Formula, Symmetry, Case, measured, Functional, Remark, Result
L12 PdCu3, -, -, -, LDA (VWN), doubtful, mean magnitude of the group velocity on the Fermi surface 6.200 10⁵ m/s
cubic perovskite PbSnO3, -, -, "PbSnO3 (Fd-3m): band gap = 2.8 eV (powder, UV-vis diffuse reflectance)", DFT (r2SCAN), -, theoretical band gap 2.25 eV
Ta2HfNbCo6Al2, "P3m1, no. 156", -, -, optB88-vdW, -, density of states within about 0.4 eV of the Fermi energy 1.130 states/eV per atom
Cu2GaAlSe4, "I-4, no. 82", -, "CuAl0.5Ga0.5Se2 (alloy): band gap = 2.21 eV (single crystal, 10 K, from A exciton series, wavelength-modulated reflectivity)", HSEsol, -, theoretical band gap 1.68 eV
Ta3W2Ru5, "P2/m, no. 10", under an applied pressure of 16 GPa, -, DFT-PBE, -, unit-cell edge length a 6.842 Å; b-axis lattice constant 2.943 Å; unit-cell edge length c 7.420 Å; volumetric mass density 15.89 g/cc; mean NN distance 2.600 Å; min. W–1NN distance 2.604 Å
V3As2Se3, P-62m, -, -, PET-OMat-S (machine-learned potential), not the ground state, C44 10.59 GPa
NaNbCl6, -, sheet, -, DFT-PBEsol, -, electron affinity 5.32 eV
MoSSe, P-6m2, +2.25% shear strain between [11-20] and [1-100], -, GFN1-xTB (tight binding), -, electron effective mass m* 0.81 m_0
MgSiO3, "C2/m, no. 12", -, "MgSiO3 (enstatite, Pbca): band gap = 8.8 eV (300 K, normal-incidence specular reflectance)", DFT-PBEsol, -, theoretical lowest direct bandgap 4.601 eV
GaAlNP, "P3m1, no. 156", -, -, PBE+D3(BJ), -, theoretical band gap 0.00 eV
Ni4GeSi3, "Pm, no. 6", [001]–[100] shear strain: +1.12%, -, PET-OMat-S (machine-learned potential), -, strain energy 0.562 meV per atom; shear stress component 1.294 GPa
TaPtSe4, P2/m, at 6 GPa, -, rVV10, -, density of states within about 0.2 eV of the Fermi energy 0.593 states/eV per atom
SbB2N3, "Cmcm, no. 63", under an applied pressure of 4 GPa, -, GLLB-SC, -, theoretical band gap 0.87 eV
Zr4Co2B, Fd-3m, -, -, DFT-PBE, -, V/N 17.0 Å³ per atom
rutile NbO2, -, -, NbO2 (I41/a): volume = 11.72 Å³/atom (diffraction), DFT (r2SCAN), -, V/N 11.8 Å³ per atom
RbNiPbO4, "Pnma, no. 62", -, -, PBE+U, -, unit-cell edge length a 7.839 Å; b-axis lattice constant 6.479 Å; unit-cell edge length c 9.779 Å
TiAg, "Pm-3m, no. 221", -, -, DFT (r2SCAN), -, magnetization M 0.57 Bohr magnetons per atom
Cs2CO3, "P6_3/mcm, no. 193", in the unit cell of Tl2CO3, -, rSCAN, -, theoretical lowest direct bandgap 3.972 eV
W2V2SeTe7, "Pm, no. 6", -, -, rev-vdW-DF2, -, mean distance d_avg of the 8 nearest atoms from the V site 2.730 Å
YInAlN3, "P4mm, no. 99", -, -, PET-OMat-S (machine-learned potential), -, lowest Γ-point phonon frequency excluding acoustic modes (imaginary reported as negative) -306.3 cm^-1
TeMoO6, -, "sheet, in the unit cell of WMoO6", -, rVV10, doubtful, electron affinity 8.19 eV
MgCd2ZnO4, "R3m, no. 160", -, -, DFT-PBEsol, -, polycrystalline shear modulus in the Voigt-Reuss-Hill approximation 26.12 GPa; Hill Young's modulus EH 72.73 GPa; C11 150.0 GPa; C12 84.12 GPa; C13 87.15 GPa
AgHF2, "R-3m, no. 166", -, -, PBEsol+D3(BJ), doubtful, hole eff. mass (directional harmonic avg.) 5.134 m_0
CsCl-type FeAl, -, under biaxial strain of +1.2% in the (001) plane, -, MEAM (force field), -, strain energy 1.203 meV per atom; ⟨σ∥⟩ (tension positive) 1.318 GPa